Simulation summary

With DFT (LDA), we obtain for MgCd$_{3}$Te$_{4}$ in Cm ((010) in-plane biaxial strain of +1.2%) an atomic volume of 33.9 Å³ per atom.
Calculations on Rb$_{2}$CaH$_{4}$ in I4/mmm with DFT (r2SCAN) yield an atomic volume of 21.2 Å³ per atom. When Rb2CaH4 (I4/mmm) is measured, the volume is 21.57 Å³/atom (diffraction).
Calculations on LaPt$_{2}$GeSn in Pmm2 with PET-OMat-S (machine-learned potential) yield an atomic volume of 21.6 Å³ per atom.
Calculations on In$_{4}$Ga$_{2}$SbAs$_{5}$ in C2 with DFT (PBEsol) yield an atomic volume of 27.3 Å³ per atom.
With DFT (LDA), we obtain for Nb4CAs3 in P3m1 an atomic volume of 15.4 Å³ per atom.
Calculations on RbGaCuAs$_{2}$ in P$\bar{4}$m2 (at p = 8 GPa) with PET-MAD-S 1.6 (machine-learned potential) yield an atomic volume of 22.6 Å³ per atom.
Calculations on CuGa$_{2}$SiN$_{4}$ in P$\bar{6}$m2 ((0001) in-plane biaxial strain of +2.25%) with MACE-MPA-0 (machine-learned potential) yield an atomic volume of 10.8 Å³ per atom.
With DFT (LDA), we obtain for HfMoN$_{2}$ in P$\bar{3}$m1 an atomic volume of 10.5 Å³ per atom.
Calculations on GeSc$_{2}$Se$_{2}$Te$_{2}$ in I$\bar{4}$m2 with WC yield an atomic volume of 25.7 Å³ per atom.
Calculations on orthorhombic lanthanum tantalate with MACE-MPA-0+D3(BJ) (machine-learned potential) yield an atomic volume of 13.8 Å³ per atom. As measured, LaTaO4 (Cmc21) has a volume of 13.70 Å³/atom (diffraction).
Calculations on TaNbCo$_{6}$ in P4/mmm (at p = 16 GPa) with DFT (PBEsol) yield an atomic volume of 10.9 Å³ per atom.
Calculations on CuZr in Cm ((100) in-plane biaxial strain of -1.2%) with EAM (force field) (remark: doubtful: it relaxed to a cell whose proportions differ from the given one's by over 8%) yield an atomic volume of 18.0 Å³ per atom.
With SevenNet-l3i5 (machine-learned potential), we obtain for PbAl2ZrO6 in Imm2 (-4.5% biaxial strain in the (010) plane) an atomic volume of 10.5 Å³ per atom.
Calculations on corundum-type Mg4Ta2O9 in P-3c1 (-1.5% biaxial strain in the (11-20) plane) with PET-OMat-S (machine-learned potential) yield an atomic volume of 10.9 Å³ per atom. As measured, unstrained Mg4Ta2O9 (P-3c1) has a volume of 10.82 Å³/atom (diffraction).
With rev-vdW-DF2, we obtain for HgZnTe2 in Pmn21 an atomic volume of 36.2 Å³ per atom.
With Tersoff (force field), we obtain for wurtzite silicon carbide ((0001) in-plane biaxial strain of +2%) an atomic volume of 10.7 Å³ per atom. As measured, unstrained SiC (P63mc) has a volume of 10.34 Å³/atom (diffraction).
Calculations on LaTiSi2 in Pmn21 (-0.5% biaxial strain in the (001) plane) with PET-OMAD-S (machine-learned potential) yield an atomic volume of 18.9 Å³ per atom.
With PET-OMat-S (machine-learned potential), we obtain for ZnHg$_{3}$SeTe$_{3}$ in P4/mmm an atomic volume of 27.0 Å³ per atom.
Calculations on rutile NbO2 in P42/mnm with vdW-DF-cx yield an atomic volume of 11.8 Å³ per atom. Experiment gives NbO2 (I41/a) a volume of 11.69 Å³/atom (diffraction).
With PET-OMAD-S (machine-learned potential), we obtain for double perovskite cesium silver indium bromide in Fm$\bar{3}$m an atomic volume of 32.5 Å³ per atom.
Calculations on gallium telluride in R3m with PET-OMat-S+D3(BJ) (machine-learned potential) yield an atomic volume of 29.8 Å³ per atom. When GaTe (C2/m) is measured, the volume is 29.94 Å³/atom (diffraction).
With PBE+D3(BJ), we obtain for TiSSe in P3m1 an atomic volume of 19.3 Å³ per atom.
With DFT (PBE), we obtain for WNb$_{3}$Mo$_{2}$C$_{3}$ in P3m1 an atomic volume of 13.3 Å³ per atom.
With rigid-ion Morse (force field), we obtain for manganese chromite in F$\bar{4}$3m an atomic volume of 11.0 Å³ per atom. When MnCr2O4 (Fd-3m) is measured, the volume is 10.72 Å³/atom (diffraction).